Calculated properties

Pt substituting for Ni in Ni3Ga7 in Im-3m (1 in 12) was studied in HSE12s, where its DOS within ~0.4 eV of EF equals 0.189 states/eV per atom. A lithium-on-magnesium substitution (LiMg) in tetragonal Ca₂MgPt₄Al₃ in P-4m2, tetragonal (1 in every 4 substituted) was studied in rMS-RPBEl, where its DOS within ~0.4 eV of EF equals 0.402 states/eV per atom. Within DFT (r2SCAN), a neutral oxygen monovacancy (VO) in monoclinic HCuOF in P2₁/c, monoclinic (supercell size: 32 atoms) is found to have a total spin moment per cell of 0.000 μB and a largest single-site spin moment (m_max) of 0.719 μB. Within PBEsol+U, a copper-on-silicon substitution (CuSi) in X1-Lu₂SiO₅ (1 in every 4 substituted) is found to have a calculated maximum gap around the Fermi energy of 3.089 eV and a calculated electronic gap between occupied and empty levels of 0.301 eV. In the lab, undoped Lu2SiO5 (C2/c) shows an optical gap of 6.6 eV (8 K).